Computed values

crystal	space group	system	method	remark	mean electron effective mass [electron masses]	measured
Li3InF6	Fm-3m	-	DFT-r2SCAN	-	0.70	-
W₃MoO₁₂	Amm2, no. 38	-3% uniaxial strain along [100]	DFT-PBEsol	doubtful	0.22	-
WMoSe₄	P-6m2, no. 187	-	DFT (LDA)	-	0.47	-
CsLiSO	P3m1, no. 156	on the lattice of RbLiSO	DFT-PBE	-	0.71	-
Zn₃CdSn₂O₈	Pm, no. 6	-2.4% uniaxial strain along [001]	DFT-PBEsol	-	0.16	-
GeSc₂Se₂Te₂	I-4m2, no. 119	-2% biaxial strain in the (001) plane	mBJ	-	0.50	-
InGa₂Al₃N₆	P3m1, no. 156	-	mBJ	-	0.38	-
GaAl₂Sb₃	Imm2, no. 44	+0.75% uniaxial strain along [010]	DFT-PBEsol	-	0.15	-
lead titanate	Pm-3m, no. 221	on the lattice of PbSnO3	revTPSS	doubtful	0.74	-
cubic perovskite CsCdF3	Pm-3m	+3.6% uniaxial strain along [001], other dimensions held	GLLB-SC	-	0.49	-
cubic perovskite strontium zirconate	-	-	DFT-PBE	-	0.49	-
cubic perovskite YAlO3	Pm-3m	-	DFT-PBEsol	-	0.45	-
K2Zn6O7	P42/mnm	-0.8% biaxial strain in the (001) plane	DFT-PBEsol	-	0.23	-
indium niobate	Cmmm, no. 65	-	DFT-r2SCAN	-	0.72	-
perovskite rubidium manganese fluoride	Pm-3m, no. 221	-4.5% biaxial strain in the (001) plane, other dimensions held	DFT-PBEsol	-	0.46	-
KMgYN₂	P-4m2, no. 115	at 3 GPa	mBJ	-	0.44	-
open-framework Si (Si24)	Cmcm	at 6 GPa	GLLB-SC	-	0.30	Si (Fd-3m) at ambient pressure: electron mass 0.26 mₑ (a conductivity mass)
WMoO₆	Amm2, no. 38	at 1.5 GPa	GLLB-SC	doubtful	0.58	-
GeSi₉	Imm2, no. 44	-	GFN1-xTB (tight binding)	-	0.37	-
Mg3Zn5O8	Pm	+2% uniaxial strain along [001], other dimensions held	DFT (LDA)	-	0.23	-
K₂PbGeO₄	C2, no. 5	-	DFT-r2SCAN	-	1.24	-
Mo₄Te₃S₅	Cm, no. 8	-1.5% biaxial strain in the (100) plane	PBE+D3(BJ)	-	0.55	-
Ga₃AlN₄	R-3m, no. 166	+1.5% biaxial strain in the (0001) plane	PBE+D4	-	0.25	-
Sn₃S₄Se₂	-	two-dimensional crystal, +0.75% uniaxial strain in its plane, at right angles to a shortest lattice vector	DFT-PBEsol	-	0.36	-